Formula & Space group & Functional & Volume [Å^3/atom] & lab value \\
\hline
VAgRb2S4 & Fddd & r2SCAN & 28.6 & volume 28.16 Å³/atom (diffraction) \\
L12 Rh3Hf & - & rVV10 & 15.7 & volume 14.96 Å³/atom (diffraction) \\
BaV2O6·H2O & P212121 & r2SCAN & 13.6 & - \\
SnCu2S3 & Cc & MS2 & 20.2 & volume 20.11 Å³/atom (diffraction) \\
tetragonal InTlSe2 & - & AM05 & 28.0 & volume 27.77 Å³/atom (diffraction) \\
green phase CuTm2BaO5 & - & r2SCANh & 13.1 & volume 13.39 Å³/atom (diffraction) \\
BiTlTe2 & R-3m & PBE+D3 & 34.3 & - \\
Ba2In2Se5 & Pbca & LAK & 33.0 & volume 30.57 Å³/atom (diffraction) \\
L21 SnZrPd2 & - & optB88-vdW & 18.2 & - \\
beta-GaS & P63/mmc & HSE06 & 24.0 & volume 21.57 Å³/atom (diffraction) \\
Au3Hf & Pmmn & LAK & 18.9 & - \\
gray As & - & LDA & 20.4 & volume 21.30 Å³/atom (4 K, diffraction) \\
chalcostibite CuSbS2 & - & PBE & 21.3 & volume 20.69 Å³/atom (diffraction) \\
TmPt2 & Fd-3m & r2SCAN & 18.2 & volume 17.97 Å³/atom (diffraction) \\
spinel Fe2GeO4 & - & vdW-DF3-opt2 & 10.5 & volume 10.63 Å³/atom (diffraction) \\
rock-salt NbN & - & PBE+D3 & 10.5 & volume 10.50 Å³/atom (diffraction) \\